Computed values

formula, symmetry, system, functional, remark, result, experiment
Hf2TiVN4, "P4mm, tetragonal", "-3.6% [100] uniaxial strain, lateral dimensions fixed", DFT-PBEsol, -, mean density of states in a window of roughly ±0.2 eV centred on EF 0.474 states/eV per atom; energy difference ΔE with respect to the unstrained lattice 23.84 meV/atom; stress along the uniaxial loading direction (positive for tension) -20.76 GPa, -
SnGe, P63mc, +2.4% uniaxial strain along [0001], MACE-MPA-0 (machine-learned potential), without LO-TO splitting, highest phonon wavenumber at q = 0 (without LO–TO splitting) 190 cm-1, -
SnSi7, "P-4m2, tetragonal", -, DFT (LDA), -, mean atomic volume 21.2 Å^3/atom, -
YSc2In2N5, "R3m, rhombohedral", biaxially strained by +3% in the (0001) plane, PET-MAD-S 1.6 (machine-learned potential), -, mean atomic volume 13.0 Å^3/atom, -
Li7Pb2, "Cmmm, orthorhombic", -, DFT-PBEsol, -, mean density of states in a window of roughly ±0.4 eV centred on EF 0.203 states/eV per atom, -
VWSb2, "P-3m1, trigonal", -, DFT-PBE, -, lattice parameter a 4.276 Å; unit-cell parameter c 5.399 Å; theoretical density 9.291 g cm⁻³; mean nearest-neighbor separation 2.756 Å, -
PbSiAs2, "R3m, rhombohedral", -, PBE+D3(BJ), -, formation energy 0.15 eV/atom, -
layered α-LiAlO2, -, -, DFT-PBEsol, -, lowest ω_opt(Γ) (< 0 if imaginary) 256.7 cm-1, -
Ti2TaNbW4, "P2/m, monoclinic", -, DFT-PBEsol, -, minimum first-shell coordination distance d_min of Ti 2.742 Å; longest Ti–X distance (X = first-shell neighbor) 2.770 Å, -
TiNbAl6, "Cmmm, orthorhombic", -1% [100] uniaxial strain, DFT-PBEsol, -, mean density of states in a window of roughly ±0.2 eV centred on EF 0.308 states/eV per atom; energy difference ΔE with respect to the unstrained lattice 1.521 meV/atom; stress along the uniaxial loading direction (positive for tension) -3.094 GPa, -
BiFe2AlO6, "R3, rhombohedral", biaxially strained by -4.5% in the (0001) plane, DFT-HSE06, -, magnetic moment per atom 0.00 μB per atom, -
body-centered cubic V, -, -, DFT-PBEsol, -, lattice parameter a 2.959 Å; theoretical density 6.532 g cm⁻³; mean nearest-neighbor separation 2.562 Å, "a = 3.04 Å (bcc, 298 K), density = 6.022 g/cm³ (single crystal, 293 K)"
Sc5AlN6, "C2/m, monoclinic", biaxially strained by +1% in the (001) plane, DFT-PBE, -, energy difference ΔE with respect to the unstrained lattice 2.983 meV/atom; direction-averaged in-plane stress σip (positive for tension) 4.588 GPa, -
CoNi7SiGe7, "Cm, monoclinic", biaxially strained by +2.25% in the (100) plane, DFT-PBEsol, -, mean atomic volume 13.2 Å^3/atom, -
CdZn2S3, "P3m1, trigonal", +1.5% [11-20] uniaxial strain, DFT-PBE, -, computed VBM–CBM gap 1.34 eV, -
Al6PAs3Sb2, "P3m1, trigonal", at 4 gigapascals, DFT-PBE, -, (V − V0)/V0 -5.618 %, -
HfZrH4, Imma, -, DFT-PBEsol, "doubtful: the cells may differ in a second way, such as a distortion that only some of them made, so their differences needn't come from the stated change", mean density of states in a window of roughly ±0.4 eV centred on EF 0.228 states/eV per atom; total energy with respect to the R-3m-ordered phase -5.671 meV/atom, -
Pt4SiGe3, "Pm, monoclinic", -, DFT-PBEsol, -, theoretical density 13.43 g cm⁻³; mean nearest-neighbor separation 2.464 Å; lattice parameter a 5.705 Å; b lattice parameter 3.681 Å; unit-cell parameter c 6.040 Å; conventional unit cell angle β 90.17 °, -
zincblende HgSe, -, biaxially strained by -2.4% in the (111) plane, DFT-r2SCAN, -, lowest ω_opt(Γ) (< 0 if imaginary) 120.9 cm-1, -
Cs2AuLuI6, "P4/mmm, tetragonal", -, PET-OMat-S (machine-learned potential), without LO-TO splitting, highest phonon wavenumber at q = 0 (without LO–TO splitting) 136 cm-1, -
Zn6S5Se, "P3m1, trigonal", -, DFT-PBEsol, -, formation energy -0.79 eV/atom, -
Cd2Zn3S3Se2, "R3m, rhombohedral", -, B3LYP, -, computed smallest valence-to-conduction band gap at the same k-point 2.159 eV, -
In5GaTe2Se4, P3m1, +1.5% uniaxial strain along [11-20], HSE06@PBE, doubtful: the gap is so narrow that the bands may be crossed or inverted, computed VBM–CBM gap 0.03 eV, -
ThCr2Si2, "I4/mmm, tetragonal", -, DFT-PBEsol, -, mean density of states in a window of roughly ±0.2 eV centred on EF 0.859 states/eV per atom; maximum site-projected spin moment 1.992 Bohr magnetons, "ordered moment = 1.2 μB (for Cr, give or take 0.15, at 1.5 K, by neutron diffraction, on a powder)"
ScInS3, -, nanosheet, MACE-MPA-0 (machine-learned potential), -, lowest ω_opt(Γ) (< 0 if imaginary) 42.77 cm-1, -
K2NiO2, "I4/mmm, tetragonal", biaxially strained by -2% in the (001) plane, PBE+U, -, magnetic moment per atom 0.40 μB per atom, -
YSc2InN4, "I-4m2, tetragonal", biaxially strained by +2% in the (001) plane, DFT-HSE06, -, computed VBM–CBM gap 1.87 eV, -
Ta3NbSe10, "Cm, monoclinic", -, DFT-PBEsol, -, mean radius of the first coordination shell around the selenium site 2.524 Å, -
CdMnS2, "P-3m1, trigonal", -, DFT-PBEsol, not the ground state; without LO-TO splitting, highest phonon wavenumber at q = 0 (without LO–TO splitting) 260 cm-1, -
cubic PbZrO3, -, -, DFT-PBE, -, theoretical density 7.892 g cm⁻³; mean nearest-neighbor separation 2.262 Å; lattice parameter a 4.177 Å; shortest interatomic distance involving Pb 2.954 Å, "density = 7.9826 g/cm³ (cubic perovskite, 520 K, X-ray density from lattice constant), a = 4.161 Å (cubic perovskite, 520 K)"
B2 CuPd, "Pm-3m, cubic", -, rSCAN, doubtful, mean density of states in a window of roughly ±0.2 eV centred on EF 0.566 states/eV per atom, -
AgIn, P4/mmm, -, PW91, -, mean atomic volume 21.4 Å^3/atom, -